First-principles data

LuOI (space group R-3m) was studied in r²SCAN+rVV10, where its mean atomic volume equals 22.2 A^3/atom. Measurements on LuOI (P4/nmm) find a volume of 22.80 Å³/atom (293 K, diffraction). Within vdW-DF3-opt2, RbIrP (space group P4/nmm) is found to have a formation energy of -0.52 eV atom⁻¹.